DFT results

- CrSI in No. 59: DFT-HSE06 calculated smallest direct gap 1.52 eV
- CaSc$_2$Te$_4$ in No. 10: r2SCAN+rVV10 net magnetization 0.0 μB/atom
- Zn3TeSe2 in Cc: r2SCAN+rVV10 net magnetization 0.0 μB/atom
- MoRu$_3$ in No. 194: r2SCAN, from the Fermi surface average plasma frequency 5.66 eV
- Ga$_2$GeTe in No. 122: r2SCAN's bands fitted to HSE06's (with spin-orbit coupling) band gap used in the calculation (HSE06 with spin-orbit coupling) 0.90 eV
- chalcopyrite AgInSe$_2$: DFT-r2SCAN κ$_L$ along a at 300 K (BTE, r2SCAN) 0.84 W/(m K), lattice thermal cond. κ$_{latt}$ ∥ b (T = 300 K, r2SCAN, Boltzmann eq.) 0.84 W/(m K), lattice thermal conductivity κ$_L$ in the c direction at 300 K from the phonon BTE with the r2SCAN functional 0.85 W/(m K), Λ$_{50}$ at 300 K (phonon BTE, r2SCAN) 25.5 nm, direction-averaged phonon thermal conductivity of the isotopically pure crystal at 300 K from the Boltzmann transport equation with r2SCAN 0.85 W/(m K), relative weight of four-phonon processes in the scattering of heat-conducting phonons at 300 K (r2SCAN Boltzmann transport) 39.7 %; vs experiment: thermal conductivity = 0.99 W/(m K) (polycrystal, 300 K), thermal conductivity = 3 W/(m K) (298 K)
- SrPtGe in P213, (100) surface: r2SCAN+rVV10 E$_{vac}$ − E$_F$ 3.4 eV
- BeCdGe$_2$As$_4$ in No. 121, start: HSE06: GW (G0W0 from HSE06) calculated band gap 0.4 eV
- Na$_6$Hf$_2$O$_7$ in No. 2: DFT-r2SCAN lattice thermal conductivity along the most conductive direction at 300 K (BTE, r2SCAN) 5.13 W/(m K)
- Sc$_2$HfN$_3$ in No. 71: DFT-r2SCAN cell volume per atom 11 Å^3/atom
- Li$_2$BaMnV$_2$O$_8$ in No. 147: r2SCAN+U (remark: the magnetic order is undecided) net magnetization 0.0 μB/atom
- Mg2Ni3O5 in Immm: r2SCAN+U K$_0$ 193 GPa
- FeVSbO$_6$ in No. 102: r2SCAN+U cell volume per atom 11 Å^3/atom
- GdSbTe$_3$ in No. 160: DFT-r2SCAN K$_0$ 23 GPa
- (10-11) BaCdGa$_4$O$_8$ surface in No. 162: DFT-r2SCAN specific surface energy 1.2 J/m²
- tetragonal ErFe2B2 in I4/mmm: DFT-r2SCAN cell volume per atom 11 Å^3/atom; vs experiment: volume = 11.60 Å³/atom (diffraction)
- Fe$_7$Ge$_5$O$_{18}$ in No. 1: r2SCAN+U+rVV10, for one domain at 0 K absolute c-axis piezoelectric strain coefficient d$_{33}$ 1.0 pC/N
- beta-Li$_3$PO$_4$: DFT-r2SCAN K$_0$ 77 GPa
- GdCrTeO6 in P-31c: Boltzmann equation in r2SCAN+U relative contribution of phonon coherences to the lattice thermal conductivity at 300 K (BTE, r2SCAN+U) 2.97 %, average phonon linewidth-to-frequency ratio at 300 K from the Boltzmann transport equation with r2SCAN+U 0.80 %
- YBiSe$_2$ in No. 166: r2SCAN+rVV10 rigidity modulus 15 GPa, Young modulus 41 GPa
- Ca5Au2N4 in P4/ncc, (001) surface: DFT-r2SCAN specific surface energy 0.8 J/m²
- VSCl in No. 12: Boltzmann equation in r2SCAN+rVV10 (remark: without scattering by spins) κ$_L$,max/κ$_L$,min at 300 K (r2SCAN, BTE) 14.75, lowest directional κ$_L$ at 300 K (r2SCAN, phonon BTE) 1.61 W/(m K), direction-averaged lattice thermal conductivity κ$_L$ at 300 K from dispersion-corrected r2SCAN 13.1 W/(m K)
- LaAgZnAs$_2$ in No. 156: r2SCAN+rVV10 formation enthalpy -0.8 eV atom⁻¹
- NbPS in No. 71: DFT-r2SCAN bulk resistivity at room temperature 94 uOhm cm